formula  space group  case  functional  remark  result  experimental value
amorphous InGaZnO4 generated with a cooling rate of 3 K/ps  -  O atom (bonded to 1 In, 1 Ga and 1 Zn; to 1 In, 1 Ga and 2 Zn without the defect; 3.78 Å from the defect) at interstitial H (charge +1; as a hydroxyl; nearest metals Zn at 2.4 Å, Zn at 2.5 Å, In at 2.7 Å, Ga at 2.7 Å and Zn at 2.8 Å)  DFT-r2SCAN  not checked against measurements; a learned potential made the glass; includes a lasting rearrangement of the glass; without the cell's charged background, about 0.2 eV higher per unit of positive charge; with the core hole its sign may differ  O 1s XPS binding energy shift (initial-state approximation) referenced to the mean of all O sites in the defect-free film -0.69 eV; O 1s BE shift (initial state only, same atom, defective minus pristine) -0.61 eV  -
gas-phase ligand-exchange reaction RhH(CO)4 + SiH2Cl2 → RhCl(CO)4 + SiH3Cl  -  -  CCSD(T)//ωB97X-D3(BJ)  not checked against measurements  enthalpy of reaction at 298 K 90.7 kJ mol⁻¹  -
amorphous In-Ga-Zn oxide (In:Ga:Zn = 3:1:2)  -  O atom (neighbours Ga at 1.85 Å (which has 4 O), In at 2.11 Å (5 O), In at 2.13 Å (6 O)), defect-free, quenched sample 4, 1 eV broadening, energy scale calibrated to ZnO's measured peak  r2SCAN with half a core hole  such values missed their lab check; a learned potential made the glass  rising-edge energy at 0.25 Mb in the O K-edge absorption spectrum 531.73 eV; center of mass of the O K-edge XAS spectrum between 528 and 548 eV 538.68 eV; oxygen K-edge absorption peak energy (1st of 2 peaks) 534.1 eV; O K-edge photoabsorption peak location (no. 2 of 2) 537.6 eV  -
amorphous ternary oxide containing indium and gallium in a mole ratio of 3 to 1  -  O atom (bonded to 2 In and 1 Ga; 3.41 Å from the defect) at an O vacancy (charge 0; the missing O was bonded to 2 In and 1 Ga; nearest metals Ga at 1.6 Å, In at 2.0 Å, In at 2.6 Å, In at 2.9 Å and In at 3.7 Å)  LAK on r2SCAN geometries  such values missed their lab check; a learned potential made the glass  C_Q (e²qQ/h) of ¹⁷O 5.56 MHz  -
bare Ru(0001)  -  Si atom (bonded to N and 3 C) of intact adsorbed SiMe3(NEt2), coverage 0.99 per nm²  RPBE ΔSCF on r2SCAN+rVV10 geometries  not checked against measurements; the hole is probably overscreened in this small cell  core-level Si 2p3/2 binding-energy shift (relative to Si bonded to N and 3 C in gaseous SiMe3(NEt2), after adding the adsorbate-free surface's work function) 0.25 eV  -
bare W(110)  -  C atom (in C5H5; bonded to H and 2 C, and to W of the surface; C-C 1.47 to 1.49 Å, C-surface W 2.14 Å; one of 2 alike) of the adsorbed product of the step RuCp2 → Ru(C5H5)* + C5H5*, coverage 0.88 per nm²  r2SCAN ΔSCF on r2SCAN+rVV10 geometries  not checked against measurements; the product may have lower forms  chemical shift of the carbon 1s binding energy relative to C with one H, 2 C and one Ru as neighbours in ruthenocene vapour, with the surface's pre-adsorption work function added -1.54 eV; initial-state part of the C 1s shift (relative to C bonded to H, 2 C and Ru in gaseous RuCp2, after adding the adsorbate-free surface's work function) 0.95 eV; final-state (screening) part of the C 1s shift (relative to C bonded to H, 2 C and Ru in gaseous RuCp2, after adding the adsorbate-free surface's work function) -2.49 eV  -
diamond cubic Si  Fd-3m  interstitial Ni, with the pure elements as reservoirs  rev-vdW-DF2 with HSE06 band edges  a lower state may be missing; not checked against measurements  formation energy with the Fermi level at midgap 0.75 eV; favoured charge state with the Fermi energy at the middle of the band gap 0.00 e  -
amorphous Ga2O3  -  O atom (bonded to 3 Ga; 3.56 Å from the defect) at interstitial H (charge +1; as a hydroxyl; nearest metals Ga at 2.4 Å, Ga at 2.5 Å, Ga at 2.6 Å, Ga at 2.6 Å and Ga at 2.7 Å)  LAK on r2SCAN geometries  such values missed their lab check; a learned potential made the glass  C_Q (e²qQ/h) of ¹⁷O 4.68 MHz  -
a-Al2O3 with W(110) top and bottom electrodes  -  O atom (bonded to 3 Al at 1.79 to 1.82 Å; 3.5 Å into the amorphous Al2O3 from the electrode's outer plane) in a stack  LAK ΔSCF on r2SCAN geometries  atoms' shifts narrowly missed their lab check; one small model of the interface; the stack has a lower, rebuilt form; the shift's zero is unsure by a few tenths of an eV  O 1s peak shift toward higher binding energy from the average position in a-Al2O3 at 3 to 5.5 Å from the metal surface -0.60 eV  -
a-Ta2O5 slab with 4.7 surface OH per nm²  -  reaction Ru(EtCp)(dmpd) → Ru(EtCp)* + dmpd* (Ru(EtCp)(dmpd) = (2,4-dimethylpentadienyl)(ethylcyclopentadienyl)ruthenium), A = 1.27 nm² per cell  ωB97M-V//r2SCAN+rVV10  not checked against measurements; one patch of a glass that a learned potential made; the slab has a lower form  ΔE, separated reactants → adsorbed products 1.15 eV  -
C interstitial impurity inside a free-standing octahedral (1T) PtSe2 monolayer  -  -  DFT-HSE06  the same atoms are lower as another defect; such values missed their lab check  (+1/0) defect level above the top of the valence band 0.50 eV; (+1/0) defect level below the bottom of the conduction band 1.48 eV; defect level ε(+1/0) with respect to the vacuum level -5.63 eV; (0/−1) defect level above the top of the valence band 1.50 eV; (0/−1) defect level below the bottom of the conduction band 0.48 eV; defect level ε(0/-1) with respect to the vacuum level -4.63 eV  -
the gas-phase reaction AlH2Cl → AlCl + H2  -  -  r2SCAN-D4//PBE0-D3(BJ)  not checked against measurements  reaction enthalpy at 298 K 81.3 kJ mol⁻¹  -
reaction Ti(N(CH3)2)2Cl2* + H* → Ti(N(CH3)2)2Cl* + HCl* on Si-terminated C54-TiSi2(111)  -  -  RPBE//rev-vdW-DF2  -  reaction barrier referenced to the separately adsorbed reactants 1.67 eV  -
missing N atom near the interface of a Si3N4 film on Si(001)  -  within a-Si3N4, 3.3 Å beyond interface 2, first shell of 3 Si  TASK  one site in one model; one charge is only metastable; the same calculation in HSE06 missed its lab check  (0/-1) charge transition level above the Si VBM -0.31 eV  -
gaseous SiOBr2⁺  -  doublet, cation of: dibromooxosilicon  ωB97X-D3(BJ)  -  Si–O distance 1.617 Å; distance between the central Si atom and a coordinating Br atom 2.090 Å; bromine–silicon–bromine angle 128 degrees; angle between the Si–Br and Si–O bonds 116 degrees  -
reaction MoH2Cp2* → MoHCp2* + H* on Mo(110) precovered with 11.4 H per nm²  -  in-plane cell area 1.75 nm²  optB88-vdW//rev-vdW-DF2  the same calculation in rev-vdW-DF2 missed its lab check on clean surfaces' barriers; an adsorbed state may be short-lived  activation energy from the adsorbed reactant 0.41 eV  -
Ce-doped antipolar orthorhombic Pbca ZrO2 with 12.5% of the cation sites occupied by Ce  -  cell and ions relaxed to zero stress, single Zr28Ce4O64 SQS cell  r2SCAN+rVV10  -  shortest pseudocubic lattice parameter 5.090 Å; second-longest pseudocubic lattice parameter 5.136 Å; longest pseudocubic lattice parameter 5.295 Å  -
*C2H5 → *CH3CH + *H on the Al/Co-terminated CoAl(110) facet  -  -  optB88-vdW//rev-vdW-DF2  the same calculation in rev-vdW-DF2 missed its lab check  activation energy from the adsorbed reactant 0.30 eV  -
CH3C(O)OOH + Si(OH)(GeH3)3 reaction yielding CH3COOH + Si(OH)(GeH3)2(OGeH3) in water  -  undissociated species, c = 1 mol/L, pure H2O as implicit solvent only  PBE0-D3(BJ)/SMD//B3LYP-D4  checked against only a few measurements  Gibbs free energy change for the reaction at 25 °C -424.2 kJ mol⁻¹  -
polar orthorhombic (Pca21) Hf0.5Zr0.5O2 with Al on 3.12% of the cation sites, Ga on 3.12% of the cation sites and compensating vacancies on 1.56% of the O sites  -  stress-free, one quasi-random Hf15Zr15AlGaO63 cell, uniform polarization reversal with the polar and spacer layers swapping roles  DFT-PBEsol  the same calculation in r2SCAN+rVV10 missed its lab check; real films switch at far lower fields  intrinsic coercive field for forward switching, from the steepest slope of the energy path 8.5 MV/cm; intrinsic coercive field from the maximum slope of the switching path, backward 6.6 MV/cm  -
4H-SiC  P63mc  vacancy of Si, 4H polytype, charge -3, spin 1/2, on the quasi-cubic site of Si, about Cs symmetry, nucleus: Si with 4 C at 1.84 to 1.90 Å, 1.84 Å from the atom with the most spin  r2SCAN on HSE06 geometries  the isotropic part lacks core polarization  Fermi-contact hyperfine coupling a for silicon-29 29.8 MHz; ²⁹Si anisotropic hyperfine parameter b (with A∥ = a + 2b) 0.96 MHz  -
hexagonal BaTiS3  P63/mmc, No. 194  -  DFT-r2SCAN  -  unit-cell parameter a 6.782 Å; unit-cell edge length c 5.836 Å  a = 6.756, c = 5.798 Å (diffraction)
non-crystalline Si3N4 with 4.3 surface NH2 and 4.3 surface NH per square nanometer  -  reaction SiH2I2 → SiH2I* + I*, A = 1.16 nm² per cell  ωB97M-V//r2SCAN+rVV10  r2SCAN+rVV10 missed its lab check on barriers; its edge-sharing tetrahedra may be unusually reactive; one patch of a glass that a learned potential made; the adsorbed molecule has a nearly broken bond; the slab has a lower form  activation energy from the adsorbed state 0.99 eV  -
rutile TiO2 codoped with 1 Mg_Ti and 2 F_O per 16 f.u.  -  most stable ordering identified (C2/m), optimized at zero stress  DD-PBE0 on r2SCAN+rVV10 geometries  not checked against measurements  calculated bandgap energy 3.26 eV  -
amorphous Ga-Zn oxide (Ga:Zn = 5:1)  -  Ga atom (neighbours O at 1.87 and 1.87 Å; H at 1.68 Å; nearest metal Ga at 2.93 Å; 1.6 Å from the defect) with the most spin in its sphere at an O vacancy holding one H (charge 0; as H on metal; the missing O was bonded to 3 Ga; nearest metals Ga at 1.6 Å, Ga at 1.8 Å, Ga at 2.3 Å, Ga at 3.4 Å and Ga at 3.5 Å)  HSE06 on r2SCAN geometries  a learned potential made the glass; this form is never the stable one in HSE06  local s spin magnetization inside the PAW sphere 0.206 electrons; p-orbital spin population in the atom's PAW sphere 0.133 electrons; d-projected spin population within the atomic PAW sphere 0.003 electrons  -
pristine rhodium (111) substrate  -  surface Rh atom (bonded to 9 Rh, and to Cl and Nb of the adsorbate; 0.1 Å above the adsorbate-free surface's top heavy atom; one of 2 alike) beside reacted NbCl5 (split into Cl4Nb (on Rh) and Cl (on Rh)), adsorbed at a surface density of 1.01 × 10¹⁴ per cm²  PBEsol ΔSCF on r2SCAN+rVV10 geometries  its lab check passed, but had no case like this; other products may be lower  binding energy of the Rh 3d5/2 photoemission line (zero at the Fermi level, calibrated using one measured line) 306.95 eV; Rh 3d5/2 BE shift from the substrate signal -0.27 eV  -
the gas-phase dissociation SiF3I⁻ → SiF2I + F⁻  -  -  ωB97M-V//ωB97X-D3(BJ)  not checked against measurements  0 K dissociation energy 4.14 eV  -
Pca21-phase ZrO2 in which Ge fills adjacent cation planes normal to a in turn, on 12.5% of the cation sites  -  unstrained Zr28Ge4O64 supercell  r2SCAN+rVV10  -  cell volume divided by the number of cation sites 33.49 Å^3; d_polar, anion average, referenced to fluorite sites 0.208 Å  -
the gas-phase reaction MgCp(iPr) → MgCp + iPr  -  -  ωB97M-V//PBE0-D3(BJ)  not checked against measurements  reaction enthalpy for bond cleavage at 298 K 227.4 kJ mol⁻¹; ΔrG (298 K, 1 bar) 181 kJ mol⁻¹; ΔrG (500 K, 1 bar) 147 kJ mol⁻¹; ΔrG (700 K, 1 bar) 114 kJ mol⁻¹  -
dried amorphous SiO2, with strained, exposed Si and 1.4 free OH per nm²  -  C atom (bonded to 3 H and C; C-C 1.47 Å) of intact adsorbed acetone, coverage 0.69 per nm²  PBEsol ΔSCF on r2SCAN+rVV10 geometries  its lab check passed, but had no case like this; one small patch, and a learned potential made the glass; the surface is metastable, as it has a lower form; at best metastable, as a reacted form is lower  carbon 1s ionisation energy referred to the adsorbate-free surface's vacuum level after calibration against a single measured line 291.73 eV  -
the reaction CH2CC* + O* → CHCC* + OH* on Ir(211)  -  -  RPBE//rev-vdW-DF2  -  reaction barrier referenced to the separately adsorbed reactants 2.09 eV  -
(111) face of TiN with a full O adlayer, one-third H-capped, occupying the positions of the missing next N layer  -  surface Ti atom (bonded to 3 O, and to O of the adsorbate; 0.6 Å above the adsorbate-free surface's top heavy atom) beside adsorbed atomic O, adsorbed at a surface density of 1.08 × 10¹⁴ per cm²  RPBE ΔSCF on r2SCAN+rVV10 geometries  its lab check passed, but had no case like this; an idealized termination; its calibration, in a metal, may not carry over; a bond of the surface opens  binding energy of the Ti 2p3/2 photoemission line (zero at the Fermi level, calibrated using one measured line) 455.98 eV  -